Computed values

PBE gives Hf6Mn16GeSi6 in R3m a volume of 13.5 Å³/atom.
In the lab, BiSCl (Pnma) at ambient pressure shows a volume of 25.79 Å³/atom (diffraction). PBE+D3(BJ) predicts that demicheleite-(Cl) (bismuth thiochloride) in Pnma (at 1.5 GPa) has a volume of 24.0 Å³/atom.
In experiments on MgRh2O4 (Fd-3m), the volume is 11.08 Å³/atom (diffraction). revPBE gives spinel MgRh2O4 a volume of 11.8 Å³/atom.
PBEsol gives In2AlN3 in C2/c a volume of 11.3 Å³/atom.
PBEsol predicts that In2PAs in R3m has a volume of 27.3 Å³/atom.
PBE gives BiIn2GaO6 in R3 a volume of 13.3 Å³/atom.
GFN1-xTB (tight binding) predicts that CSi7 in Amm2 has a volume of 19.1 Å³/atom.
r²SCAN+rVV10 gives ordered InCl0.5I0.5 in Amm2 a volume of 32.7 Å³/atom.
PBEsol predicts that ordered PtNiGe0.5Si1.5 in Pm has a volume of 13.7 Å³/atom.
As measured, AlSb (F-43m) has a volume of 28.86 Å³/atom (diffraction). r2SCAN gives wurtzite aluminium antimonide a volume of 29.6 Å³/atom.
MACE-MPA-0 (machine-learned potential) gives LiCd in R-3m a volume of 19.7 Å³/atom.
PBEsol gives InGa2As3 in P3m1 a volume of 24.6 Å³/atom.
Experiment gives CsPbI3 (Pnma) a volume of 44.51 Å³/atom (295 K, diffraction). vdW-DF predicts that cubic caesium lead triiodide has a volume of 54.4 Å³/atom.
rigid-ion Morse (force field) predicts that SnSi2O6 in C222 (at 5 GPa) has a volume of 16.1 Å³/atom.
SevenNet-l3i5 (machine-learned potential) gives SnSrTi2O6 in P4mm (remark: doubtful: it relaxed to a cell whose proportions differ from the given one's by over 8%) a volume of 13.6 Å³/atom.
r2SCAN predicts that CuAu-I ordered In0.5Ga0.5As has a volume of 25.5 Å³/atom.
PBE gives CdBe3S4 in P3m1 a volume of 17.0 Å³/atom.
Stillinger-Weber (force field) gives ordered Hg0.5Zn0.5S in P3m1 a volume of 22.3 Å³/atom.
In the lab, ZrGeTe4 (Cmc21) shows a volume of 29.04 Å³/atom (150 K, diffraction). r²SCAN+rVV10 predicts that ZrGeTe4 in Cmc21 has a volume of 30.0 Å³/atom.
rev-vdW-DF2 gives WMo3S3Te5 in Pm a volume of 23.0 Å³/atom.
PBE+D3(BJ) predicts that Al4As3Sb in R3m (+2% biaxial strain in the (0001) plane) has a volume of 25.0 Å³/atom.
MACE-MPA-0 (machine-learned potential) gives NbMnB4 in Pmmm a volume of 8.7 Å³/atom.
PET-OMat-S (machine-learned potential) gives BaAg2In in R-3m a volume of 29.7 Å³/atom.
PBE+D3(BJ) predicts that ReSSe in R3m has a volume of 17.9 Å³/atom.